| Formula | Symmetry | Method | Remark | Result | measured |
|---|---|---|---|---|---|
| Co3Pt | P2/c | r²SCAN | - | largest atomic moment 2.02 μB; magnetisation 1.44 T; size of the spin polarisation at Fermi level 66 %; lead of parallel spins over the best other order 39 meV per magnetic atom | Co3Pt (phase not stated): saturation magnetisation 1.382 T |
| potassium hafnium oxide KHfO$_3$ | Pm$\bar{3}$m, no. 221 | r²SCAN | - | largest atomic moment 0.34 μB; magnetisation 0.16 T; size of the spin polarisation at Fermi level 100 %; lead of parallel spins over the best other order 25 meV per magnetic atom | - |
| Sc-Mn-Co compound ScMnCo$_2$ | Fm$\bar{3}$m, no. 225 | r²SCAN | - | largest atomic moment 3.24 μB; magnetisation 0.98 T; size of the spin polarisation at Fermi level 42 %; lead of parallel spins over the best other order 72 meV per magnetic atom | - |
| Ni3Mo4O15 | P-1 | r²SCAN+U+rVV10 | - | largest atomic moment 1.69 μB; magnetisation 0.00 T; lead of parallel spins over the best other order -6 meV per magnetic atom | - |
| TlAl$_7$Cr$_7$HfSb$_8$O$_{48}$ | C2, no. 5 | r²SCAN+U | the magnetic order is undecided | largest atomic moment 1.80 μB; magnetisation 0.22 T; lead of parallel spins over the best other order 0.0 meV per magnetic atom | - |
| Mg$_4$V$_4$SiP$_{15}$O$_{48}$ | P1, no. 1 | r²SCAN+U | the magnetic order is undecided | largest atomic moment 2.18 μB; magnetisation 0.15 T; size of the spin polarisation at Fermi level 100 %; lead of parallel spins over the best other order 0.0 meV per magnetic atom | - |
| Cr$_2$O$_2$(TeO$_3$) | P$\bar{1}$, no. 2 | r²SCAN | - | largest atomic moment 2.32 μB; magnetisation 0.00 T; lead of parallel spins over the best other order -37 meV per magnetic atom | - |
| Er8AgAl7O24 | P-1 | r²SCAN0 | 4f moments left out; the magnetic order is undecided | largest atomic moment 0.91 μB; magnetisation 0.06 T | - |
| Ni-Ir-Cu-Pb compound Ni$_3$Ir$_2$Cu$_2$Pb | P4/nmm, no. 129 | r²SCAN | the magnetic order is undecided | largest atomic moment 0.39 μB; magnetisation 0.00 T; size of the spin polarisation at Fermi level 0.00 %; lead of parallel spins over the best other order -1 meV per magnetic atom | - |
| Fe10CoZn | P4/mmm | r²SCAN | - | largest atomic moment 2.91 μB; magnetisation 2.33 T; size of the spin polarisation at Fermi level 52 %; lead of parallel spins over the best other order 20 meV per magnetic atom | - |
| Mn4FeCo3 | Immm | r²SCAN | - | largest atomic moment 3.27 μB; magnetisation 0.00 T; size of the spin polarisation at Fermi level 0.00 %; lead of parallel spins over the best other order -126 meV per magnetic atom | - |
| Mg$_2$FeRu(P$_2$O$_7$)$_2$ | P$\bar{1}$, no. 2 | r²SCAN+D4 | - | largest atomic moment 3.44 μB; magnetisation 0.00 T; lead of parallel spins over the best other order -1 meV per magnetic atom | - |
| Pd-Au compound Pd$_7$Au | Fm$\bar{3}$m, no. 225 | r²SCAN | - | largest atomic moment 0.37 μB; magnetisation 0.21 T; size of the spin polarisation at Fermi level 50 %; lead of parallel spins over the best other order 7 meV per magnetic atom | - |
| MnTi2O6 | C2/m | r²SCAN+U | - | largest atomic moment 2.58 μB; magnetisation 0.00 T; lead of parallel spins over the best other order -3 meV per magnetic atom | - |
| scandium iridium oxide Sc$_5$Ir$_2$O$_{12}$ | C2/m, no. 12 | r²SCAN | the magnetic order is undecided | largest atomic moment 0.69 μB; magnetisation 0.16 T; size of the spin polarisation at Fermi level 100 %; lead of parallel spins over the best other order 0.0 meV per magnetic atom | - |
| EuIn17SbSe8S9 | P3m1 | r²SCAN+rVV10 | the magnetic order is undecided | largest atomic moment 6.82 μB; magnetisation 0.07 T; lead of parallel spins over the best other order 0.0 meV per magnetic atom | - |
| europium fluoride EuF$_2$ | Pnma, no. 62 | r²SCAN | the magnetic order is undecided | largest atomic moment 6.74 μB; magnetisation 1.85 T; lead of parallel spins over the best other order 0.0 meV per magnetic atom | - |
| iron zinc carbide Fe$_3$ZnC | R$\bar{3}$m, no. 166 | r²SCAN | - | largest atomic moment 2.42 μB; magnetisation 0.00 T; size of the spin polarisation at Fermi level 0.00 %; lead of parallel spins over the best other order -96 meV per magnetic atom | - |
| europium copper antimonide EuCuSb | P6$_3$/mmc, no. 194 | r²SCAN+rVV10 | - | largest atomic moment 6.86 μB; magnetisation 1.13 T; size of the spin polarisation at Fermi level 96 %; lead of parallel spins over the best other order 20 meV per magnetic atom | saturation moment per atom 2.167 μB (hexagonal ABC-type layered, single crystal, 2 K, magnetisation) |
| bismuth niobium oxide Bi$_5$Nb$_2$O$_{12}$ | C2/m, no. 12 | r²SCAN | - | largest atomic moment 0.20 μB; magnetisation 0.00 T; lead of parallel spins over the best other order -13 meV per magnetic atom | - |
| Pt5Au | Pmmn | r²SCAN | the magnetic order is undecided | largest atomic moment 0.23 μB; magnetisation 0.12 T; size of the spin polarisation at Fermi level 13 %; lead of parallel spins over the best other order 0.0 meV per magnetic atom | - |
| magnesium cobalt germanide MgCoGe | P4/nmm, no. 129 | r²SCAN | the magnetic order is undecided | largest atomic moment 0.36 μB; magnetisation 0.00 T; size of the spin polarisation at Fermi level 0.00 %; lead of parallel spins over the best other order -1 meV per magnetic atom | - |
| KBa$_7$Sr$_7$Gd(O$_2$)$_{16}$ | P1, no. 1 | r²SCAN | the magnetic order is undecided | largest atomic moment 6.86 μB; magnetisation 0.11 T; lead of parallel spins over the best other order 0.0 meV per magnetic atom | - |
| calcium aluminum zirconium nitride Ca$_2$AlZr$_3$N$_4$ | P6$_3$/mmc, no. 194 | r²SCAN | the magnetic order is undecided | largest atomic moment 0.12 μB; magnetisation 0.03 T; size of the spin polarisation at Fermi level 0.00 % | - |
| II-Ni$_4$Nb$_2$O$_9$ | - | r²SCAN+U | - | largest atomic moment 1.67 μB; magnetisation 0.00 T; lead of parallel spins over the best other order -15 meV per magnetic atom | - |
| FeAl2Te | P4/nmm | r²SCAN | the magnetic order is undecided | largest atomic moment 2.05 μB; magnetisation 0.00 T; size of the spin polarisation at Fermi level 0.00 %; lead of parallel spins over the best other order -3 meV per magnetic atom | - |
| SrCaCoAlO5 | P212121 | r²SCAN | - | largest atomic moment 2.72 μB; magnetisation 0.00 T | - |
| MnInPO$_4$ | Pna2$_1$, no. 33 | r²SCAN+U | - | largest atomic moment 4.07 μB; magnetisation 0.00 T; lead of parallel spins over the best other order -5 meV per magnetic atom | - |
| rubidium cobalt selenide Rb$_5$CoSe$_4$ | Cmc2$_1$, no. 36 | r²SCAN+rVV10 | - | largest atomic moment 2.58 μB; magnetisation 0.00 T; lead of parallel spins over the best other order -10 meV per magnetic atom | - |
| CsNb$_5$W$_4$Si$_{18}$N$_{36}$ | P$\bar{6}$, no. 174 | r²SCAN | - | largest atomic moment 0.15 μB; size of the spin polarisation at Fermi level 6 % | - |
| La5Si3O13 | P63/m | r²SCAN | - | largest atomic moment 0.17 μB; magnetisation 0.00 T; lead of parallel spins over the best other order -2 meV per magnetic atom | - |
| TiNb6Se13 | P63/m | r²SCAN+rVV10 | the magnetic order is undecided | largest atomic moment 0.30 μB; magnetisation 0.00 T; size of the spin polarisation at Fermi level 0.00 %; lead of parallel spins over the best other order -1 meV per magnetic atom | - |